DFT results

formula & symmetry & case & method & calculated bandgap [eV] & experimental value \\
\hline
In$_2$Ag$_2$GeSe$_6$ & #9 & geometry from r2SCAN plus rVV10 nonlocal correlation & G₀W₀@HSE06 & 1.7 & optical gap = 1.59 eV (single crystal, 200 K) \\
rocksalt NaF & #225 & at the r2SCAN geometry & B3LYP & 8.8 & band gap = 11.6 eV (NaCl structure) \\
double perovskite TaYSr$_2$O$_6$ & - & - & HSE06, corrected for spin-orbit coupling & 5.5 & optical gap = 4.7 eV (at room temperature, from the onset of optical absorption) \\
cubic GaAs & - & - & r2SCAN0 & 2.3 & band gap = 1.42 eV (300 K, bulk) \\